monoclinic MoSSe in Cm by HSE06 => calculated E_gap 1.43 eV [experiment: MoSSe (Janus 1H monolayer, P3m1): optical gap = 1.75 eV (monolayer, 77 K, photoluminescence)]
β-elemental tin by r²SCAN => softest optical mode frequency at q = 0 (negative if unstable) 48.65 cm^-1
tetragonal Al2AsSb in P-4m2, biaxial ε∥ = +1.2%, (001) plane by r²SCAN => (001) out-of-plane strain -1.144 %
orthorhombic ZrMo3B4 in Pmm2 by HSE06 (remark: doubtful: it includes the strain energy of another functional's geometry) => formation energy -0.63 eV/atom
monoclinic Pb2Cd2S3Te in Pm by SevenNet-0 (machine-learned potential) => softest optical mode frequency at q = 0 (negative if unstable) 23.14 cm^-1
monoclinic ZrVSe4 in C2/m by rVV10 => softest optical mode frequency at q = 0 (negative if unstable) 68.89 cm^-1
KRbLaYTe4 in P2/m, -1.6% biaxial strain in the (001) plane by r²SCAN => softest optical mode frequency at q = 0 (negative if unstable) 47.85 cm^-1
cubic YAu2In in Fm-3m, cell parameters taken from ZrAu2In by r²SCAN => average nearest-neighbour interatomic distance 2.932 Å, ⟨d⟩ from the Y site to its 8 NNs 2.932 Å
tetragonal InAl4Sb5 in I-4m2 by r²SCAN => lattice constant a 4.421 Å, unit-cell edge length c 31.24 Å, crystal density 4.523 g/cm3, average nearest-neighbour interatomic distance 2.693 Å, distance from antimony to the closest atom in its first coordination shell 2.675 Å, d_max from Sb to its first coordination shell 2.803 Å
tetragonal TaPd in P4/nmm by HSE06 => mean atomic volume 16.4 Å³/atom
ZrPtZn2 in Cmcm by HISS => density of states within about 0.2 eV of the Fermi energy 0.229 states/eV per atom
tetragonal H8N2IBr in P4mm by r2SCAN+D3(BJ) => frequency of the highest optical mode at Γ in the computed cell 3257 cm^-1, ΔH_mix relative to H4NI (P4/nmm) and H4NBr (P4/nmm) 4.688 meV/atom
rhombohedral RbAu3Si in R3m by LDA => formation energy -0.23 eV/atom
tetragonal K2Mg2PBi in P4mm by PBEsol => B0 26 GPa
trigonal CrCdGaF6 in P312 by LDA (remark: doubtful: it relaxed to a cell whose proportions differ from the given one's by over 8%) => magnetization M 0.33 μB per atom
Sr3MgO in Pm-3m by AM05 (remark: doubtful) => density of states within about 0.2 eV of the Fermi energy 0.736 states/eV per atom
tetragonal CuPtNiAl3 in P4mm by r²SCAN => crystal density 8.461 g/cm3, average nearest-neighbour interatomic distance 2.546 Å, lattice constant a 2.993 Å, unit-cell edge length c 8.726 Å, ⟨d⟩ from the Cu site to its 8 NNs 2.571 Å
triclinic HfTiSn2S4Se4 in P1 by r²SCAN => density of states within about 0.4 eV of the Fermi energy 0.185 states/eV per atom
hexagonal SrPt2Zn3 in P6/mmm, +2.25% shear deformation between [11-20] and [1-100] by PBEsol (remark: without LO-TO splitting) => ω_max(Γ) 226 cm^-1
cubic La3GaO in Pm-3m by r²SCAN => dimensionless electron–phonon coupling λel-ph 0.390, 300 K electron mean free path 6.469 nm
orthorhombic Pd2Au in Immm by r²SCAN => dimensionless electron–phonon coupling λel-ph 0.278, 300 K electron mean free path 14.52 nm
orthorhombic GaAl2As3 in Cmc2_1 by GFN1-xTB (tight binding) (remark: without LO-TO splitting) => ω_max(Γ) 349 cm^-1
orthorhombic CdPb2S3 in Immm by PBEsol => transverse acoustic velocity vT in polycrystalline form 1.935 km s⁻¹, elastic Debye temperature θD 224.5 K
cubic Rb2BiIO6 in Fm-3m by PBEsol (remark: doubtful: two programs disagree under PBEsol) => calculated E_gap 0.99 eV